We ran PBE0@PBE on the (110) surface of GeSiO4 in I41md (8.6 Å film) and found that its calculated smallest direct gap is 5.659 eV.
We ran MACE-MPA-0 (machine-learned potential) on Ge2 Mn6 Si3 Sn1 Y1 in P-6m2, #187 and found that its transverse speed of sound in a polycrystal is 3.414 km/s and its elastic Debye temperature is 460.2 K.
When an isolated sheet of Se1 Te1 Zr1 in R3m, #160 (3L) is calculated with PBE+D3(BJ), the mean distance to the nearest neighbour is 2.768 Å, the height between the outermost atoms is 16.91 Å and the mean spacing of the layers is 6.678 Å.
We ran DFT-PBEsol on a vanadium dopant on a W site in potassium tungstate in P-1, #2 (sublattice concentration 1/4) and found that its lattice constant a is 6.092 Å, its lattice constant b is 6.850 Å, its lattice constant c is 7.513 Å, its mean distance from the doped site to its 4 nearest neighbours is 1.716 Å and its change in volume per atom is -1.185 %.
When calcite-type InBO3 in R-3c is calculated with DFT-PBE, the energy of formation is -2.05 eV/atom.
We ran MACE-MPA-0 (machine-learned potential) on Zn4Te3Se in P-43m and found that its transverse speed of sound in a polycrystal is 1.997 km/s and its elastic Debye temperature is 218.2 K.
When a sheet of HgZnCl4 is calculated with PBE+D4+U, the calculated band gap is 2.51 eV.
When a sheet of Pt2S2TeSe is calculated with DFT-PBEsol (remark: doubtful: the cell and its end members may not have kept one structure), the energy of mixing from PtSSe and PtSTe as such sheets is 0.460 meV/atom.
When the (001) surface plane of hafnium phosphide in Fm-3m, #225 (7.9 Å thin film) is calculated with DFT-PBEsol, the calculated band gap is 0.00 eV.
We ran DFT-PBE on the (001) surface plane of marcasite iron ditelluride (5.8 Å thin film) (remark: doubtful) and found that its mean distance to the nearest neighbour is 2.406 Å, its distance between the film's outermost nuclei is 3.866 Å and its shortest distance between two atoms is 2.357 Å.
We ran MACE-MPA-0 (machine-learned potential) on Zn substituting for B in calcite-type aluminium orthoborate (1 out of 8) and found that its substitution energy is 5.87 eV.
We ran DFT-PBE on the (11-20) surface of Mg2PBr in R3m (12.7 Å film) and found that its surface energy is 0.34 J/m2.
We ran DFT-PBE on a slab model of the (110) surface of Co1 Ga1 (around 12 angstroms thick, outermost gallium swapped out for hafnium) (remark: doubtful) and found that its height between the outermost atoms is 10.83 Å.
We ran DFT-PBEsol on Cd substituting for In (site 4 of 4) in a sheet of In4Se3S (25% Cd) (remark: doubtful) and found that its work function is 5.81 eV.
We ran DFT-r2SCAN on the (001) surface plane of TiSi2-type titanium digermanide (13.1 Å thin film) and found that its surface energy is 1.65 J/m2.
When a Si_C⁰ center in C1 Si7 in P-43m, #215 (supercell of 32 atoms, under silicon-rich conditions) is calculated with optB88-vdW (remark: doubtful: it includes the strain energy of another functional's geometry), the defect formation energy is -0.21 eV.
When a sheet of Ga2SeS in P3m1 (3 layers) is calculated with PBEsol+D3(BJ), the calculated band gap is 1.30 eV.
When Ti2Pt2GeSi in P-4m2 is calculated with DFT-r2SCAN, the calculated widest gap near the Fermi level is 1.072 eV and the calculated gap between filled and empty levels is 1.072 eV.
When a Mg_Zn center (next to 9 Al and 3 Zn) in Al5 Zn3 in P2/m, #10 (8.33% Mg doping) is calculated with DFT-PBEsol, the density of states within about 0.4 eV of the Fermi level is 0.334 states/eV per atom.
We ran PBE+D3 on the (100) surface plane of Al1 Ga2 P3 in Imm2, #44 (11.7 Å thin film) and found that its calculated band gap is 1.25 eV.
We ran PBE+D3(BJ) on Te substituting for Se (next to 3 In) in InGaSe2 in R3m (1 in 14) and found that its lattice constant a is 3.907 Å, its lattice constant c is 24.65 Å, its mean distance from the doped site to its 3 nearest neighbours is 2.795 Å and its change in volume per atom is 1.716 %.
When the (0001) surface plane of ilmenite-type magnesium metastannate (18.8 Å thin film) is calculated with DFT-PBE, the calculated smallest direct gap is 3.056 eV.
When an isolated sheet of Br2 I4 Na2 Re1 is calculated with DFT-r2SCAN, the net moment is 0.33 μB/atom.
When the (100) surface plane of dicopper antimonide in P4/nmm, #129 (4.0 Å thin film) is calculated with PET-MAD-S 1.6 (machine-learned potential), the surface energy is 0.72 J/m2.
When a Ge_Al center in Al1 Ga2 O6 Sc1 in R3, #146 (sublattice concentration 1/4) is calculated with DFT-r2SCAN, the substitution energy is 6.39 eV.
We ran DFT (LDA) on an isolated sheet of 4H-gallium selenide (1-layer) and found that its hole mass (harmonic mean over directions) is 3.067 m_e.
We ran MACE-MPA-0 (machine-learned potential) on ordered GaAs0.25P0.75 in P-43m, #215 and found that its shear modulus (Hill average) is 42.57 GPa, its Young's modulus (Hill average) is 108.2 GPa, its energy of mixing from GaAs and GaP in the F-43m structure is 4.200 meV/atom, its Poisson's ratio (Hill average) is 0.272, its Vickers hardness (empirical estimate) is 6.428 GPa and its longitudinal speed of sound in a polycrystal is 5.615 km/s.
When C1 N3 Nb2 Ti2 in I4/mmm, #139 is calculated with DFT-r2SCAN, the calculated band gap is 0.00 eV.
When ordered Hf0.5Zr0.5Ge0.5Si0.5O4 in I-4, #82 is calculated with r2SCAN+rVV10, the mean electron mass is 2.24 m_e.
We ran PBE+D3(BJ) on a sheet of HfNb3S8 in P-3m1 (1 layer) and found that its cleavage energy is 0.53 J/m2.
We ran r2SCAN+D3(BJ) on a sheet of Sb4Se3Te3 in Cm (1 layer) and found that its mean distance to the nearest neighbour is 2.905 Å, its height between the outermost atoms is 7.149 Å, its lattice constant a is 4.140 Å and its lattice constant b is 7.169 Å.
In experiments on Pb2 Se3 Sn1 (alloy, Fm-3m), the band gap is 0.1 eV (film, doped, 2 K, infrared Landau-level magneto-spectroscopy). When the (11-20) surface plane of Pb2 Se3 Sn1 in P-3m1, #164 (8.6 Å thin film) is calculated with DFT-HSE06, the calculated band gap is 1.34 eV.